Relaxed structures from a DFT study of interstitial K in SiC (F-43m)

They can include metastable forms and reference structures, such as a clean host or a free molecule. Learned potentials proposed many of the starting structures, and made any amorphous part.

A periodic cell (C36KSi36, net moment 1 μB), relaxed in HSE06:
73
Lattice="0 -4.3567 8.7134 8.7134 0 4.3567 -4.3567 8.7134 0" pbc="T T T"
Si -3.62 7.988 0.723
C -1.069 3.239 1.034
C 1.228 1.052 1.199
Si 0.039 2.175 2.156
Si -2.153 4.314 2.181
Si 0.049 6.528 2.191
Si 2.321 -0.03 2.291
C -1.074 1.137 3.225
C 1.123 -1.11 3.337
C 3.338 1.131 3.313
C 1.099 3.275 3.259
C -1.074 5.438 3.271
C 3.231 5.484 3.27
C 1.125 7.678 3.275
Si 0.022 0.069 4.293
Si -2.178 2.199 4.342
Si 6.36 2.386 4.288
Si 4.395 0.024 4.377
Si 2.196 2.206 4.357
Si 0.014 4.351 4.359
Si 4.299 4.416 4.366
Si -2.16 6.521 4.395
Si 2.196 6.558 4.383
C 3.288 -1.077 5.437
C 1.106 1.103 5.422
C 5.495 1.125 5.413
C -1.087 3.266 5.435
C 3.263 3.288 5.449
C 1.091 5.454 5.442
C -3.313 5.439 5.471
C 5.47 5.376 5.467
C 3.315 7.517 5.565
Si -0.067 -1.99 6.327
Si 4.353 -2.167 6.512
Si 2.178 -0.003 6.512
Si 6.574 0.016 6.522
Si 0.012 2.173 6.509
Si 4.369 2.201 6.524
Si -2.19 4.328 6.535
Si 2.165 4.354 6.536
Si 4.391 6.423 6.661
C 1.067 -1.135 7.584
C 5.423 -1.048 7.571
C -1.034 1.027 7.581
C 3.257 1.108 7.603
C 1.078 3.259 7.607
C 5.443 3.273 7.634
C -1.12 5.441 7.573
C -3.146 3.139 7.657
C 3.239 5.399 7.68
Si -0.053 4.343 8.642
Si 2.184 -2.204 8.699
Si 6.487 -2.132 8.652
Si 0.031 -0.031 8.687
Si 4.343 0.023 8.687
Si -2.053 2.051 8.737
Si 2.171 2.187 8.713
Si 4.343 4.335 8.741
C 7.566 -0.947 9.639
C 5.299 -3.204 9.655
C 3.233 -1.058 9.759
C 1.093 1.078 9.787
C 5.413 1.136 9.766
C -1.003 3.239 9.816
C 3.24 3.298 9.844
Si 1.984 4.429 10.708
Si 4.31 -2.117 10.843
Si 6.498 0.058 10.831
Si 2.171 0.01 10.88
Si 4.354 2.187 10.917
C 7.038 -2.679 11.394
C 5.313 -0.932 11.91
K 8.222 -3.825 12.541

A periodic cell (C36KSi36, charge -1), relaxed in HSE06:
73
Lattice="0 -4.3567 8.7134 8.7134 0 4.3567 -4.3567 8.7134 0" pbc="T T T"
Si -3.621 7.99 0.722
C -1.07 3.241 1.029
C 1.24 1.06 1.211
Si 0.038 2.182 2.146
Si -2.152 4.31 2.174
Si 0.052 6.535 2.192
Si 2.327 -0.025 2.292
C -1.072 1.145 3.216
C 1.127 -1.105 3.335
C 3.346 1.135 3.314
C 1.099 3.277 3.26
C -1.074 5.44 3.27
C 3.221 5.493 3.271
C 1.124 7.683 3.274
Si 6.378 2.366 4.232
Si 0.025 0.078 4.284
Si -2.179 2.195 4.341
Si 4.399 0.026 4.378
Si 2.201 2.209 4.356
Si 0.014 4.351 4.359
Si 4.29 4.429 4.372
Si -2.166 6.52 4.399
Si 2.189 6.567 4.383
C 3.286 -1.077 5.437
C 1.111 1.105 5.419
C 5.498 1.126 5.412
C -1.085 3.264 5.431
C 1.088 5.454 5.444
C 3.26 3.293 5.455
C -3.317 5.438 5.467
C 5.468 5.382 5.473
C 3.308 7.507 5.577
Si -0.119 -2.01 6.346
Si 4.351 -2.167 6.515
Si 2.173 -0.008 6.515
Si 6.572 0.016 6.521
Si 0.011 2.168 6.506
Si 4.374 2.199 6.518
Si -2.199 4.326 6.527
Si 2.162 4.356 6.541
Si 4.387 6.426 6.669
C 1.066 -1.138 7.584
C 5.423 -1.052 7.575
C -1.032 1.019 7.578
C 3.256 1.109 7.602
C -3.134 3.122 7.65
C 1.074 3.254 7.606
C 5.444 3.273 7.631
C -1.13 5.438 7.565
C 3.235 5.398 7.688
Si -0.064 4.339 8.633
Si 2.183 -2.201 8.699
Si 6.484 -2.132 8.678
Si 0.034 -0.035 8.687
Si 4.345 0.02 8.689
Si -2.052 2.043 8.734
Si 2.173 2.192 8.719
Si 4.341 4.332 8.745
C 5.277 -3.22 9.636
C 7.58 -0.929 9.622
C 3.239 -1.06 9.761
C 1.093 1.08 9.788
C 5.415 1.132 9.766
C -1.008 3.234 9.813
C 3.241 3.299 9.846
Si 2.002 4.481 10.724
Si 4.338 -2.114 10.843
Si 6.497 0.034 10.83
Si 2.173 0.01 10.879
Si 4.354 2.187 10.913
C 7.047 -2.687 11.397
C 5.297 -0.91 11.929
K 8.254 -3.863 12.567

A periodic cell (C36KSi36, charge +1, net moment 2 μB), relaxed in DD-RSH-CAM:
73
Lattice="0 -4.3567 8.7134 8.7134 0 4.3567 -4.3567 8.7134 0" pbc="T T T"
C 1.127 1.061 1.112
C -0.947 3.212 1.227
Si 2.206 -0.014 2.206
Si -2.153 4.347 2.178
Si -0.019 6.545 2.181
Si 0.154 2.179 2.327
C 3.133 5.6 3.219
C 1.095 -1.1 3.284
C -1.068 1.072 3.315
C 3.29 1.136 3.286
C 1.164 3.313 3.341
C -1.087 5.448 3.272
C 1.043 7.656 3.281
K 6.073 2.72 3.847
Si -2.171 2.248 4.302
Si 4.179 4.547 4.301
Si 0.01 -0.02 4.397
Si 4.367 0.015 4.388
Si 2.213 2.198 4.396
Si 0.01 4.381 4.377
Si -2.173 6.528 4.372
Si 2.109 6.596 4.376
Si 7.268 1.441 5.101
C 1.094 1.097 5.446
C -1.08 3.272 5.435
C 3.312 3.294 5.432
C -3.276 5.442 5.45
C 5.455 5.415 5.406
C 3.263 -1.082 5.455
C 1.08 5.466 5.466
C 3.279 7.587 5.478
C 5.497 0.974 5.582
Si 2.164 0.008 6.524
Si -0.007 2.17 6.53
Si 4.39 2.193 6.544
Si -2.171 4.346 6.52
Si 2.18 4.371 6.541
Si -0.013 -2.204 6.551
Si 4.331 -2.188 6.552
Si 4.374 6.501 6.554
Si 6.529 -0.134 6.694
C 1.054 -1.097 7.587
C -1.118 1.034 7.605
C 3.237 1.124 7.584
C -3.209 3.19 7.586
C 1.069 3.281 7.618
C 5.45 3.313 7.599
C -1.112 5.433 7.626
C 3.256 5.451 7.641
C 5.398 -1.15 7.705
Si 2.114 -2.191 8.654
Si 0.005 -0.034 8.712
Si 4.293 0.039 8.67
Si -2.152 2.14 8.702
Si 2.155 2.199 8.7
Si -4.22 4.205 8.719
Si -0.014 4.36 8.727
Si 4.347 4.375 8.711
Si 6.512 -2.208 8.757
C 3.111 -1.036 9.679
C 5.383 1.223 9.652
C 7.571 -1.099 9.837
C 1.045 1.116 9.776
C -1.099 3.258 9.801
C 3.228 3.312 9.782
C 5.417 -3.244 9.861
Si 4.165 -2.114 10.731
Si 6.462 0.18 10.701
Si 4.314 2.229 10.841
Si 2.128 0.06 10.862
Si 2.165 4.355 10.935
C 4.858 -0.513 11.411
C 7.746 -3.408 12.042

A periodic cell (C36KSi36, net moment 1 μB), relaxed in DD-RSH-CAM:
73
Lattice="0 -4.3567 8.7134 8.7134 0 4.3567 -4.3567 8.7134 0" pbc="T T T"
Si -3.62 7.987 0.724
C -1.069 3.24 1.034
C 1.228 1.051 1.2
Si 0.038 2.176 2.156
Si -2.154 4.315 2.18
Si 0.048 6.529 2.189
Si 2.323 -0.026 2.293
C -1.074 1.137 3.226
C 1.122 -1.109 3.333
C 3.339 1.132 3.315
C 1.098 3.274 3.259
C -1.074 5.439 3.27
C 3.231 5.484 3.27
C 1.125 7.678 3.275
Si 0.021 0.069 4.293
Si -2.178 2.199 4.343
Si 6.36 2.385 4.289
Si 4.395 0.023 4.377
Si 2.195 2.207 4.358
Si 0.014 4.351 4.359
Si 4.299 4.416 4.366
Si -2.161 6.522 4.394
Si 2.196 6.558 4.382
C 3.288 -1.077 5.436
C 1.106 1.102 5.422
C 5.496 1.124 5.414
C -1.087 3.266 5.435
C 3.263 3.288 5.449
C 1.091 5.454 5.442
C -3.313 5.439 5.47
C 5.469 5.38 5.466
C 3.315 7.517 5.564
Si -0.066 -1.99 6.327
Si 4.353 -2.167 6.512
Si 2.178 -0.004 6.512
Si 6.575 0.016 6.523
Si 0.013 2.173 6.508
Si 4.37 2.202 6.524
Si -2.19 4.329 6.535
Si 2.165 4.353 6.535
Si 4.387 6.422 6.663
C 1.068 -1.136 7.585
C 5.423 -1.049 7.571
C -1.033 1.026 7.581
C 3.257 1.107 7.603
C 1.077 3.259 7.607
C 5.443 3.274 7.634
C -1.12 5.44 7.573
C -3.146 3.139 7.658
C 3.238 5.397 7.681
Si -0.053 4.344 8.641
Si 2.184 -2.204 8.7
Si 6.486 -2.133 8.653
Si 0.032 -0.032 8.688
Si 4.344 0.022 8.688
Si -2.051 2.049 8.733
Si 2.171 2.188 8.714
Si 4.343 4.334 8.742
C 7.566 -0.948 9.639
C 5.299 -3.205 9.656
C 3.233 -1.059 9.759
C 1.092 1.078 9.787
C 5.414 1.136 9.767
C -1.007 3.24 9.815
C 3.241 3.297 9.844
Si 1.985 4.428 10.708
Si 4.311 -2.117 10.844
Si 6.498 0.057 10.83
Si 2.17 0.009 10.879
Si 4.354 2.186 10.917
C 7.037 -2.678 11.393
C 5.314 -0.932 11.911
K 8.223 -3.825 12.541

A periodic cell (C36KSi36, charge -1), relaxed in DD-RSH-CAM:
73
Lattice="0 -4.3567 8.7134 8.7134 0 4.3567 -4.3567 8.7134 0" pbc="T T T"
Si -3.621 7.99 0.722
C -1.071 3.241 1.029
C 1.239 1.059 1.211
Si 0.037 2.182 2.147
Si -2.153 4.312 2.174
Si 0.051 6.536 2.19
Si 2.329 -0.02 2.293
C -1.073 1.145 3.216
C 1.126 -1.104 3.331
C 3.348 1.136 3.316
C 1.099 3.277 3.26
C -1.074 5.44 3.269
C 3.221 5.493 3.271
C 1.123 7.683 3.274
Si 6.378 2.366 4.233
Si 0.024 0.079 4.284
Si -2.179 2.196 4.342
Si 4.4 0.025 4.379
Si 2.201 2.21 4.357
Si 0.014 4.352 4.359
Si 4.289 4.43 4.372
Si -2.167 6.522 4.398
Si 2.189 6.567 4.382
C 3.286 -1.077 5.436
C 1.112 1.105 5.419
C 5.498 1.125 5.412
C -1.086 3.264 5.431
C 1.089 5.454 5.443
C 3.261 3.293 5.455
C -3.317 5.439 5.466
C 5.466 5.387 5.472
C 3.309 7.508 5.576
Si -0.118 -2.009 6.346
Si 4.351 -2.166 6.514
Si 2.173 -0.008 6.515
Si 6.572 0.016 6.521
Si 0.012 2.168 6.505
Si 4.374 2.199 6.518
Si -2.198 4.326 6.526
Si 2.161 4.355 6.541
Si 4.383 6.425 6.671
C 1.066 -1.138 7.585
C 5.424 -1.053 7.575
C -1.03 1.018 7.577
C 3.257 1.108 7.603
C 1.073 3.254 7.606
C 5.444 3.273 7.631
C -1.13 5.438 7.565
C -3.134 3.122 7.651
C 3.234 5.396 7.689
Si -0.064 4.339 8.633
Si 2.183 -2.201 8.7
Si 6.484 -2.132 8.68
Si 0.034 -0.036 8.687
Si 4.346 0.019 8.69
Si -2.05 2.041 8.73
Si 2.173 2.192 8.719
Si 4.342 4.332 8.746
C 5.277 -3.222 9.637
C 7.581 -0.93 9.622
C 3.24 -1.061 9.762
C 1.092 1.08 9.788
C 5.415 1.131 9.767
C -1.012 3.235 9.812
C 3.242 3.298 9.846
Si 2.003 4.479 10.724
Si 4.34 -2.114 10.844
Si 6.498 0.032 10.83
Si 2.173 0.01 10.878
Si 4.354 2.187 10.914
C 7.044 -2.685 11.394
C 5.298 -0.909 11.931
K 8.255 -3.863 12.566

A periodic cell (C36KSi36, charge +1), relaxed in HSE06 with forces of up to 0.12 eV/Å left:
73
Lattice="0 -4.3567 8.7134 8.7134 0 4.3567 -4.3567 8.7134 0" pbc="T T T"
Si -3.625 7.977 0.744
C -1.08 3.237 1.049
C 1.231 1.034 1.227
Si 0.026 2.169 2.177
Si -2.161 4.322 2.198
Si 2.16 4.367 2.181
Si 0.029 6.521 2.206
Si 2.332 -0.002 2.326
C -1.085 1.135 3.242
C 1.112 -1.107 3.317
C 3.342 1.135 3.34
C 1.091 3.27 3.272
C -1.083 5.434 3.285
C 3.221 5.478 3.281
C 1.112 7.671 3.286
Si 0.008 0.069 4.302
Si 6.357 2.369 4.301
Si 4.391 0.02 4.395
Si -2.187 2.196 4.354
Si 2.188 2.203 4.376
Si 0.006 4.35 4.372
Si 4.287 4.418 4.376
Si -2.168 6.515 4.398
Si 2.189 6.55 4.389
C 3.273 -1.081 5.446
C 1.099 1.094 5.435
C 5.49 1.117 5.432
C -1.097 3.263 5.45
C 3.258 3.287 5.466
C -3.321 5.436 5.481
C 5.458 5.406 5.479
C 1.085 5.453 5.455
C 3.319 7.509 5.582
Si -0.074 -1.998 6.344
Si 4.342 -2.171 6.525
Si 2.172 -0.008 6.53
Si 6.568 0.015 6.543
Si 0.007 2.168 6.52
Si 4.358 2.192 6.541
Si -2.191 4.33 6.551
Si 2.152 4.348 6.552
Si 4.353 6.402 6.693
C 1.06 -1.144 7.604
C 5.415 -1.053 7.584
C -1.032 1.013 7.586
C 3.248 1.103 7.618
C 1.067 3.254 7.626
C 5.434 3.273 7.641
C -1.125 5.438 7.588
C -3.145 3.127 7.685
C 3.22 5.386 7.705
Si 2.183 -2.212 8.712
Si 6.471 -2.139 8.669
Si 0.026 -0.038 8.701
Si 4.333 0.021 8.7
Si -2.043 2.026 8.721
Si 2.164 2.182 8.727
Si -0.064 4.344 8.654
Si 4.334 4.327 8.756
C 5.29 -3.213 9.679
C 7.56 -0.954 9.652
C 3.223 -1.062 9.775
C 1.079 1.08 9.801
C 5.406 1.134 9.782
C -1.049 3.239 9.826
C 3.238 3.291 9.861
Si 1.986 4.421 10.731
Si 6.492 0.052 10.84
Si 4.305 -2.118 10.862
Si 4.343 2.177 10.935
C 7.037 -2.692 11.412
C 5.311 -0.935 11.931
K 8.251 -3.814 12.559

A periodic cell (C36KSi36, charge +1), relaxed in DD-RSH-CAM with forces of up to 0.12 eV/Å left:
73
Lattice="0 -4.3567 8.7134 8.7134 0 4.3567 -4.3567 8.7134 0" pbc="T T T"
Si -3.624 7.976 0.744
C -1.08 3.237 1.049
C 1.231 1.034 1.227
Si 0.025 2.169 2.178
Si -2.161 4.323 2.198
Si 2.16 4.367 2.18
Si 0.028 6.521 2.206
Si 2.332 0 2.327
C -1.085 1.135 3.242
C 1.111 -1.106 3.315
C 3.343 1.135 3.341
C 1.091 3.27 3.272
C -1.083 5.435 3.284
C 3.221 5.478 3.281
C 1.112 7.671 3.286
Si 0.008 0.069 4.302
Si 6.357 2.369 4.301
Si 4.391 0.02 4.396
Si -2.188 2.197 4.354
Si 2.188 2.203 4.377
Si 0.005 4.35 4.372
Si 4.287 4.418 4.375
Si -2.169 6.515 4.397
Si 2.189 6.55 4.388
C 3.273 -1.081 5.446
C 1.099 1.094 5.435
C 5.491 1.116 5.432
C -1.097 3.264 5.45
C 3.258 3.287 5.466
C -3.321 5.436 5.48
C 5.457 5.408 5.478
C 1.085 5.453 5.455
C 3.319 7.509 5.582
Si -0.073 -1.998 6.345
Si 4.343 -2.171 6.524
Si 2.172 -0.008 6.531
Si 6.569 0.015 6.543
Si 0.007 2.168 6.52
Si 4.359 2.192 6.541
Si -2.191 4.331 6.551
Si 2.152 4.348 6.552
Si 4.351 6.401 6.694
C 1.06 -1.144 7.605
C 5.415 -1.054 7.584
C -1.031 1.012 7.586
C 3.248 1.102 7.618
C 1.067 3.254 7.626
C 5.434 3.273 7.641
C -1.124 5.438 7.587
C -3.145 3.127 7.685
C 3.22 5.385 7.705
Si 2.184 -2.212 8.712
Si 6.472 -2.14 8.67
Si 0.026 -0.038 8.702
Si 4.334 0.021 8.7
Si -2.042 2.026 8.719
Si 2.164 2.182 8.727
Si -0.064 4.345 8.654
Si 4.334 4.327 8.757
C 5.29 -3.214 9.679
C 7.561 -0.955 9.652
C 3.223 -1.062 9.776
C 1.079 1.08 9.801
C 5.406 1.134 9.782
C -1.051 3.24 9.825
C 3.239 3.291 9.861
Si 1.987 4.421 10.731
Si 6.492 0.051 10.841
Si 4.306 -2.119 10.863
Si 4.343 2.177 10.935
C 7.036 -2.692 11.411
C 5.311 -0.935 11.932
K 8.251 -3.815 12.56
